Q: What does DFT (PBEsol) give for FeCo3Ni2 (space group P-62m)?
A: The minimum eigenvalue of the electron-phonon resistivity tensor ρ_e-ph at 300 K is 2.56 uOhm cm, the average current spin polarisation with electron–phonon scattering alone is 91 %, the abs(mean current spin polarization), e–ph scattering only is 91 % and the phonon-limited current spin polarization P, maximized over direction is 94 %.

Q: What does r2SCAN+rVV10 give for Na3PdH5 (space group P4/mbm, tetragonal)?
A: The atomic volume is 11.9 Å3/atom.

Task: estimate the r2SCAN+rVV10 result for AgTcO4 (space group I41/amd).
Answer: net spin moment 0.00 μB per atom

Q: What does r2SCAN+rVV10 give for β-MnS?
A: The heat of formation is -1.10 eV atom⁻¹.
In experiments on it, the formation enthalpy is -47.6 kcal/mol (β, sphalerite, 298 K).

Task: estimate the r2SCAN meta-GGA result for CaMgAl4C4 (space group P-3m1, trigonal).
Answer: ε_∞ (r2SCAN) 7.71

Task: estimate the HSE06 hybrid DFT result for Ca3Co2O6 (space group R-3c).
Answer: calculated bandgap energy 2.43 eV
Experimentally, Ca3Co2O6 (R-3c) has a band gap of 1.55 eV (film, 100 nm, optical absorption).

Task: estimate the r2SCAN+U result for CoTiTa2O8 (space group Cmmm, orthorhombic).
Answer: calculated minimum direct band gap 2.52 eV and calculated SOC-corrected band gap 2.44 eV

Q: What does r2SCAN+U give for CrTiO3 (space group C2, monoclinic)?
A: The density is 4.77 g/cc and the energy relative to competing phases is 32 meV/atom.